Calculated properties

Crystal; Space group; System; Method; Result; lab value
Ga2 N1 Sb1; Pmc2_1, No. 26; -2.4% uniaxial strain along [100]; r2SCAN; "lattice parameter a 3.605 Å; lattice constant b 6.686 Å; c-axis length 6.157 Å; D_calc 6.158 g/cm³; average nearest-neighbor distance 2.157 Å; shortest Sb–neighbor distance in the first coordination shell 2.605 Å"; -
Ag1 Cu2 Mg1; I4/mmm, No. 139; -; r2SCAN; "lattice parameter a 3.870 Å; c-axis length 7.718 Å; D_calc 7.447 g/cm³; average nearest-neighbor distance 2.733 Å"; -
CdI2-type SiS2; P-3m1, No. 164; +0.5% uniaxial strain along [11-20]; r2SCAN+D3(BJ); "lattice parameter a 3.274 Å; c-axis length 5.835 Å; D_calc 2.818 g/cm³; average nearest-neighbor distance 2.296 Å; shortest Si–neighbor distance in the first coordination shell 2.296 Å; first-shell Si bond distance (max.) 2.304 Å"; unstrained SiS2 (orthorhombic, Ibam): density 2.02 g/cm³
Ag2 Cd1 Se4; I4_1/a, No. 88; -; r2SCAN; "lattice parameter a 7.100 Å; c-axis length 12.86 Å; D_calc 6.601 g/cm³; average nearest-neighbor distance 2.553 Å"; -
O4 Sn1 Ti1; I-4m2, No. 119; +4.5% biaxial strain in the (001) plane; r2SCAN; "lattice parameter a 4.035 Å; c-axis length 9.711 Å; D_calc 4.844 g/cm³; average nearest-neighbor distance 2.002 Å; shortest Sn–neighbor distance in the first coordination shell 2.064 Å; first-shell Sn bond distance (max.) 2.073 Å"; -
Al3 Cu1 Nb1 Ta1; R3m, No. 160; -1% uniaxial strain along [1-100]; r2SCAN; "lattice parameter a 5.079 Å; c-axis length 11.91 Å; D_calc 7.787 g/cm³; average nearest-neighbor distance 2.611 Å; shortest Ta–neighbor distance in the first coordination shell 2.896 Å; first-shell Ta bond distance (max.) 3.141 Å"; -
chalcopyrite CuBS2; -; -; r2SCAN; "lattice parameter a 4.987 Å; c-axis length 9.043 Å; D_calc 4.089 g/cm³; average nearest-neighbor distance 2.027 Å; shortest S–neighbor distance in the first coordination shell 1.949 Å; first-shell S bond distance (max.) 1.949 Å"; a = 5.044, c = 8.947 Å (powder X-ray diffraction)
monoclinic NiP2; C2/c, No. 15; +1.5% biaxial strain in the (010) plane; r2SCAN; "lattice parameter a 6.557 Å; lattice constant b 5.538 Å; c-axis length 5.675 Å; D_calc 4.453 g/cm³; average nearest-neighbor distance 2.197 Å; shortest P–neighbor distance in the first coordination shell 2.197 Å"; "NiP2 (C2/c): a = 6.374, b = 5.616, c = 5.629 Å (single crystal, 100 K, single-crystal X-ray diffraction, on the paper's own axes); unstrained NiP2 (C2/c): density 4.576 g/cm³ (x-ray)"